Computed values

| Formula | Symmetry | Case | experimental value | Functional | Remark | Result |
|---|---|---|---|---|---|---|
| V₄Ca₃NaO₁₂ | R3̄ | - | - | PBE+U | - | largest atomic spin magnetic moment 1.000 μ_B |
| Ti₂ZnMnO₆ | R3 | - | - | DFT (PBE) | - | largest atomic spin magnetic moment 4.230 μ_B |
| MnRbAsO₄ | Pnma | - | - | PBE+U | - | largest atomic spin magnetic moment 4.580 μ_B |
| FeInCa₃O₆ | R3̄c | - | - | PBE+U | - | largest atomic spin magnetic moment 4.240 μ_B |
| FeZnRbF₆ | Imma | - | - | DFT (r2SCAN) | - | largest atomic spin magnetic moment 4.270 μ_B |
| ZrNiO₃ | R3c | - | - | DFT (PBEsol) | - | largest atomic spin magnetic moment 1.370 μ_B |
| Sn₅Cr₆La | R3̄m | - | - | DFT (PBE) | - | largest atomic spin magnetic moment 0.440 μ_B |
| VZrF₆ | Fm3̄m | - | - | PBE+U | - | largest atomic spin magnetic moment 2.654 μ_B |
| Mn₂OSe | P4̄m2 | biaxial ε∥ = -1%, (001) plane | - | rVV10+U | - | largest atomic spin magnetic moment 4.294 μ_B |
| ZnMnSe₂ | P3m1 | biaxial ε∥ = -1.6%, (112̄0) plane | - | AM05 | - | largest atomic spin magnetic moment 4.634 μ_B; energy relative to the unstrained structure 3.067 meV atom⁻¹; average in-plane normal stress (+ tensile, − compressive) -1.220 GPa |
| barium manganese fluoride (BaMnF₄) | Cmc2₁ | spins antiparallel between neighbouring (001) planes | BaMnF4 (Cmc21): ordered moment 4.8 μB (for Mn, neutron diffraction) | DFT (r2SCAN) | - | largest atomic spin magnetic moment 4.600 μ_B; energy difference ΔE with respect to the ferromagnetically initialised state -9.92 meV per Mn atom |
| GaMnNaF₆ | P3̄1c | - | - | DFT (r2SCAN) | - | largest atomic spin magnetic moment 4.650 μ_B |
| Ga₄Mn | Im3̄m | biaxial ε∥ = -1.2%, (001) plane | Ga4Mn (Im-3m): ordered moment 0.8 μB (for Mn, at 1.5 K, by neutron powder diffraction, on a polycrystal) | DFT (r2SCAN) | - | largest atomic spin magnetic moment 1.835 μ_B; average in-plane normal stress (+ tensile, − compressive) -2.354 GPa |
| AlFeLa₂O₆ | P4/mmm | pressure: 12 GPa | - | DFT (PBE) | doubtful | largest atomic spin magnetic moment 2.021 μ_B |
| FeSe | Cmme | - | - | LAK | - | largest atomic spin magnetic moment 2.876 μ_B |
| FeAlTiO5 | Cmc21 | - | - | DFT (r2SCAN) | - | largest atomic spin magnetic moment 4.140 μ_B |
| LiMoP2O8 | P21/c | -4.5% uniaxial strain along [100], other dimensions held | - | DFT (PBE) | - | largest atomic spin magnetic moment 0.849 μ_B; energy relative to the unstrained structure 16.13 meV atom⁻¹; uniaxial stress (tension positive) -8.600 GPa |
| Pb₄Fe₃Gd₃ | I4̄3d | - | - | PBE+U | - | largest atomic spin magnetic moment 7.000 μ_B |
| K3MnSn2O7 | C2/c | - | - | DFT (r2SCAN) | - | largest atomic spin magnetic moment 3.630 μ_B |
| Cr3FeO6 | R3 | -3% biaxial strain in the (0001) plane, other dimensions held | - | DFT (PBEsol) | - | largest atomic spin magnetic moment 3.911 μ_B |
| Co₄MgGe₆ | I4̄2m | - | - | DFT (PBE) | - | largest atomic spin magnetic moment 0.000 μ_B |
| ZrNiCsF₇ | Cmcm | - | - | DFT (r2SCAN) | - | largest atomic spin magnetic moment 1.790 μ_B |
| CrAgSSe | R3m | - | - | PBE+U | - | largest atomic spin magnetic moment 3.130 μ_B |
| Nb2TiVO8 | Cm | -1.5% uniaxial strain along [010] | - | DFT (PBEsol) | - | largest atomic spin magnetic moment 1.653 μ_B; energy relative to the unstrained structure 1.755 meV atom⁻¹; uniaxial stress (tension positive) -3.450 GPa |